Computed values

K2TlAsI6 [R3] was studied in PBEsol, where its CBM effective mass equals 0.28 m_e.
Within HSE06, AlB2-type tungsten diboride is found to have a cell volume per atom of 8.7 Å^3/atom. Experiment gives WB2 (P6/mmm) a volume of 8.03 Å³/atom (diffraction).